DFT results

1. Mo1 Pd1 Se6 Zr1 (space group Cm), neutral native Pd interstitial, 27-atom cell: r2SCAN+rVV10 maximum atomic displacement in the host lattice 0.086 Å
2. Cd1 Sb2 Si1 (space group I-42d): mBEEF direction-averaged hole mass mh (harmonic mean) 0.092 m_0
3. FePtNi2 (space group I4/mmm), neutral Pt vacancy, 32-atom cell, from the pure elements: SevenNet-l3i5 (machine-learned potential) E_form 1.93 eV
4. (0 1 0) Bi1 O4 Ta1 surface (space group Cm), 5.9 Å film: HSE06 theoretical band gap Eg 4.26 eV [expt.: bulk Bi1 O4 Ta1 (P-1): band gap = 3.06 eV (powder, UV-vis diffuse reflectance)]
5. InGa5BAs7 (space group R3m), Cd substituting for In, 1 in 4: HSE06 (remark: doubtful) total spin moment ms of the cell 0.000 μB, largest local spin magnetic moment μ_spin 0.000 μB
6. O3 Si1 Sr1 (space group P-1), Cr incorporated on the Si sublattice (site 3 of 3), 1 in 6: LDA+U total spin moment ms of the cell 2 μB, largest local spin magnetic moment μ_spin 1.887 μB
7. Ir1 Rh4 V1 (space group Cmmm): PBEsol density of states within about 0.4 eV of the Fermi energy 0.834 states/eV per atom, VRH shear modulus G 176.6 GPa, Hill Young's modulus EH 442.9 GPa, Voigt-Reuss-Hill Poisson ratio ν_VRH 0.254, longitudinal acoustic velocity (polycrystalline average) 6.297 km/s, polycrystalline transverse sound velocity 3.617 km/s
8. Li2 O3 Ta1 (space group Fddd), Cd incorporated on the Li sublattice (site 1 of 2), 12.5% Cd: r2SCAN (remark: doubtful) unit cell dimension b 8.497 Å
9. Mo2CSi (space group P-6m2): PBEsol density of states within about 0.4 eV of the Fermi energy 0.495 states/eV per atom
10. O1 Ti5 (space group C2/c), neutral Ti vacancy defect (site 2 of 3), 36-atom cell: r2SCAN average nearest-neighbor outward relaxation at the defect site 0.075 Å, maximum atomic displacement in the host lattice 0.077 Å
11. (0 1 0) Mg1 Rb2 Se4 Zn2 surface (space group C2/m), 6.0 Å film: HISS CBM depth below vacuum 2.57 eV
12. Al4 Ca1 Mg8 (space group C2/m), neutral native Mg interstitial, 26-atom cell: revTPSS density of states within about 0.4 eV of the Fermi energy 0.397 states/eV per atom
13. Ti2MnRh2AuAlGa (space group I212121): HSE06 theoretical band gap Eg 0.00 eV
14. Pt5PdCo4Ni2 (space group Imm2): EAM (force field) K0 224 GPa
15. BeAg2GeSe4 (space group I-4): HSE06 theoretical largest energy gap near the Fermi level 1.695 eV, theoretical E_gap (HOMO-LUMO) 1.695 eV
16. (1 0 0) Mo6 Ti1 surface (space group Fmmm), 4.7 Å film: r2SCAN+SOC (remark: doubtful: it includes the strain energy of another functional's geometry) γ_surf 3.23 J m⁻²